DFT results

compound, space group, system, method, remark, theoretical band-gap energy [eV], experiment
GaSe (gallium(II) selenide), -, two-dimensional structure, revPBE, -, 2.4, -
lautite (CuAsS), "Pnma, No. 62", "(010) face, thickness t = 5.6 Å", PBE, -, 1.0, -
AlN (aluminum nitride), -, "(11-20) face, thickness t = 9.3 Å", PBEsol, -, 3.0, "bulk AlN (2H, P63mc): band gap = 6.2 eV (300 K)"
iron cobalt silicide (FeCoSi2), "P2_1, No. 4", "(100) face, thickness t = 4.4 Å", HSE03, -, 0.0, -
Pt2STe2Se, "P3m1, No. 156", -, r²SCAN+rVV10, -, 0.0, -
Bi3SbTe6, "Pm, No. 6", -, LDA, doubtful: the gap is so narrow that the bands may be crossed or inverted, 0.1, -
CdZnSSe, "R3m, No. 160", -, r²SCAN+D3(BJ), -, 1.1, "Cd0.5Zn0.5S0.5Se0.5 (wurtzite, P63mc): band gap = 2.43 eV (film, 300 K, optical transmission)"
ZnGeAsP, I212121, -, HSEsol, -, 1.3, -